Computed values

Ba$_4$AgAuO$_6$ (#63) by DFT-r2SCAN -> Au a-axis RMS displacement at 298 K 0.068 Å, b-axis RMS displacement of Au at 298 K 0.079 Å, Au c-axis RMS displacement at 298 K 0.078 Å, O a-axis RMS displacement at 298 K 0.088 Å, b-axis RMS displacement of O at 298 K 0.109 Å, O c-axis RMS displacement at 298 K 0.115 Å
Li2P2S6 (C2/m), electrons by r²SCAN with spin–orbit coupling -> Seebeck coefficient at 900 K and a carrier concentration of 1e+18 cm⁻³ -715 μV/K, Seebeck coefficient at 900 K and a carrier concentration of 1e+19 cm⁻³ -517 μV/K, Seebeck coefficient at 900 K and a carrier concentration of 1e+20 cm⁻³ -321 μV/K, Seebeck coefficient at 900 K and a carrier concentration of 1e+21 cm⁻³ -140 μV/K
BaTiGe$_2$O$_7$ (#5), 600 K by DFT-r2SCAN -> median mean free path of heat-carrying phonons 3.4 nm, median speed of heat-carrying phonons 2.6 km s⁻¹, τ$_{median}$ of heat-conducting phonons 1.4 ps
Lu2NiMnO6 (P21/c) by r²SCAN+U and HSE06 -> frequency of the strongest IR mode 471 1/cm, intensity of the strongest IR band 1039 km/mol, total IR intensity 8172 km/mol, max. polar LO freq. 695 1/cm
ZrO$_2$ (#137) by DFT-r2SCAN -> static relative permittivity 55.9; vs experiment: static permittivity = 26 (tetragonal, ceramic, 298 K, at 100 kHz)
Sr$_3$InCrO$_6$ (#167), 300 K by r²SCAN+U -> κ$_L$ along a in a single 100 nm grain 3.2 W/(m·K), κ$_L$ along b in a single 100 nm grain 3.2 W/(m·K), lattice thermal conductivity along the c axis within a single 100 nm grain 5.5 W/(m·K)
BiInS$_2$ (#12), p-type transport by r²SCAN with spin–orbit coupling (remark: The undoped crystal's own electrons and holes change the coefficient by 10 μV/K or more up to 10²⁰ per cm³ at 300 K, up to 10²⁰ at 600 K and up to 10²⁰ at 900 K, and the second set's often at heavier doping and lower temperature too. Those values hang on the overlap, and on giving electrons and holes the same relaxation time. r2SCAN can close a real gap. HSE06 gives these bands no gap) -> Seebeck coefficient at 900 K and a carrier concentration of 1e+18 cm⁻³ 13 μV/K, Seebeck coefficient at 900 K and a carrier concentration of 1e+19 cm⁻³ 14 μV/K, Seebeck coefficient at 900 K and a carrier concentration of 1e+20 cm⁻³ 23 μV/K, Seebeck coefficient at 900 K and a carrier concentration of 1e+21 cm⁻³ 21 μV/K
Sr$_2$AgBi (#225) by r²SCAN with spin–orbit coupling (remark: The undoped crystal's own electrons and holes change the coefficient by 10 μV/K or more up to 10¹⁹ per cm³ at 300 K, up to 10²⁰ at 600 K and up to 10²⁰ at 900 K, and the second set's often at heavier doping and lower temperature too. Those values, of which some even have their sign reversed, hang on the gap, and on giving electrons and holes the same relaxation time. r2SCAN usually makes a gap too narrow. HSE06 gives these bands a gap of 0.04 eV) -> intrinsic Seebeck coefficient at 300 K -12 μV/K, intrinsic Seebeck coefficient at 600 K -32 μV/K, intrinsic Seebeck coefficient at 900 K -28 μV/K
Pb5Zr3Ti2O15 (R3m) by DFT-r2SCAN (remark: has imaginary modes) -> high-frequency dielectric constant ε$_∞$ 5.93, n 2.44, optical birefringence 0.100, below-gap reflectance 0.175, electronic polarizability 51.3 Å³ per formula unit, max. polar LO freq. 820 1/cm; vs experiment: PbZr0.6Ti0.4O3 (alloy, R3m): refractive index = 2.45 (film, at 800 nm, ellipsometry)
Bi$_2$Cu$_2$O$_2$TeSe (#99), p-type transport by HSE06 with spin–orbit coupling -> (PF/τ)_max (300 K) 33 ×10¹⁰ W/(m K² s), (PF/τ)_max (600 K) 58 ×10¹⁰ W/(m K² s), (PF/τ)_max (900 K) 72 ×10¹⁰ W/(m K² s)
CuInHfS$_4$ (#74), p-type transport by r²SCAN with spin–orbit coupling (remark: The undoped crystal's own electrons and holes change the coefficient by 10 μV/K or more up to 10¹⁸ per cm³ at 600 K and up to 10¹⁹ at 900 K, and the second set's often at heavier doping and lower temperature too. Those values, of which some even have their sign reversed, hang on the gap, and on giving electrons and holes the same relaxation time. r2SCAN usually makes a gap too narrow. HSE06 gives these bands a gap of 1.29 eV) -> (PF/τ)_max (300 K) 20 ×10¹⁰ W/(m K² s), (PF/τ)_max (600 K) 40 ×10¹⁰ W/(m K² s), (PF/τ)_max (900 K) 49 ×10¹⁰ W/(m K² s)
BaMgMnTe$_3$ (#63) by r²SCAN+rVV10 -> max. phonon frequency 243 1/cm, frequency of the highest longitudinal optical (LO) mode at the Γ point 243 1/cm, DOS-weighted average phonon frequency ω$_{av}$ 112 1/cm, equivalent Debye temperature for the first phonon frequency moment 215 K, width of the largest phonon bandgap 7 1/cm, zero-point vibrational energy 20.9 meV/atom
Li$_3$LaAs$_2$ (#164) by DFT-r2SCAN -> average phonon frequency of the Li atoms 315 1/cm, average phonon frequency of the La atoms 106 1/cm, average phonon frequency of the As atoms 135 1/cm
BaCuO$_2$ (#63) by DFT-r2SCAN (remark: without LO-TO splitting) -> highest phonon wavenumber at q = 0 (without LO–TO splitting) 576 1/cm
Cs$_2$NaMnF$_6$ (#139), 300 K by r²SCAN+U -> a-axis lattice thermal conductivity 1.4 W/(m·K), κ$_{ph}$ ∥ b 1.4 W/(m·K), κ$_{ph}$ ∥ c 1.7 W/(m·K)
Cd3Zn2TeSe4 (Imm2) by HSE06 with spin–orbit coupling -> thermopower S (undoped, a direction, 900 K) -67 μV/K, Seebeck tensor component S$_{bb}$ at 900 K without doping -748 μV/K, Seebeck tensor component S$_{cc}$ at 900 K without doping -628 μV/K